DFT results

Task: estimate the PET-OMat-S (machine-learned potential) result for LaZnAl (C2/m).
Answer: ΔE_f -0.45 eV/atom

Task: estimate the r2SCAN result for Ga4Al2PBi3Sb2 (P1).
Answer: ΔE_f -0.12 eV/atom

Q: What does r2SCAN give for Rb3HCl2 (P-3m1)?
A: The ΔE_f is -1.55 eV/atom.

Task: estimate the WC result for Cu2SiSe4 (I-42m) (remark: doubtful: it includes the strain energy of another functional's geometry).
Answer: ΔE_f -0.14 eV/atom

Q: What does optB88-vdW give for AgIn3Sb2Te2 (P-4m2) (remark: doubtful: it includes the strain energy of another functional's geometry)?
A: The ΔE_f is -0.16 eV/atom.

Task: estimate the rMS-RPBEl result for PtGeSe (Pca2_1) (remark: doubtful: it includes the strain energy of another functional's geometry).
Answer: ΔE_f -0.53 eV/atom

Q: What does r2SCAN+SOC give for CdZn2Te3 (Cmc2_1) (remark: doubtful: it includes the strain energy of another functional's geometry)?
A: The ΔE_f is -0.55 eV/atom.

Q: What does PBEsol give for PbSn4S5 (I4)?
A: The ΔE_f is -0.48 eV/atom.

Q: What does PBEsol give for NiMo3Al2B4 (Cm)?
A: The ΔE_f is -0.37 eV/atom.

Q: What does PBEsol+D3(BJ) give for ordered Sb2S1.5Se0.5Te (R3m) (remark: doubtful: it includes the strain energy of another functional's geometry)?
A: The ΔE_f is -0.19 eV/atom.

Q: What does PET-OMat-S (machine-learned potential) give for VMoSi2Ge2 (Aem2)?
A: The ΔE_f is -0.26 eV/atom.

Task: estimate the HSE06 result for TiTa2WN4 (P3m1).
Answer: ΔE_f -1.12 eV/atom

Task: estimate the HSE06 result for KIrSe2 (R-3m) (remark: doubtful: it includes the strain energy of another functional's geometry).
Answer: ΔE_f -0.81 eV/atom

Q: What does HSE06 give for ScTiNi4AlGa (Imm2) (remark: doubtful: it includes the strain energy of another functional's geometry)?
A: The ΔE_f is -0.57 eV/atom.

Q: What does PBEsol give for LaC8 (P6/mmm)?
A: The ΔE_f is -0.11 eV/atom.

When GeS2 (P21/c) is measured, the formation enthalpy is -125 kJ/mol (at 298 K, by fluorine bomb calorimetry).
Q: What does BLYP give for tetragonal GeS2 (I-42d)?
A: The ΔE_f is -0.29 eV/atom.

Q: What does r2SCAN+D3(BJ) give for a 2D sheet of HgTlF6 (P-1) (1-layer-thick film) (remark: doubtful: it includes the strain energy of another functional's geometry)?
A: The ΔE_f is -1.46 eV/atom.

Q: What does SCAN+rVV10 give for IrCoPtAl (P4mm) (remark: doubtful: it includes the strain energy of another functional's geometry)?
A: The ΔE_f is -0.62 eV/atom.

Q: What does MS-B86bl give for Ti2NbSn (Cmcm) (remark: doubtful: it includes the strain energy of another functional's geometry)?
A: The ΔE_f is -0.38 eV/atom.

Task: estimate the PBEsol result for MnFeCu2Te4 (P-42m) (remark: not the ground state).
Answer: ΔE_f -0.01 eV/atom

Task: estimate the PBEsol result for AuCu2Zn (Pmm2).
Answer: ΔE_f -0.10 eV/atom

Q: What does r2SCAN+D3(BJ)-ATM give for AgBi3Te4 (I4/mmm)?
A: The ΔE_f is -0.10 eV/atom.

Q: What does PET-OMat-S (machine-learned potential) give for ordered Ba0.125Sr0.125Ca0.75Se (Imm2)?
A: The ΔE_f is -1.99 eV/atom.

Task: estimate the BEEF-vdW result for LaY2Fe9 (R-3m) (remark: doubtful: it includes the strain energy of another functional's geometry).
Answer: ΔE_f -0.03 eV/atom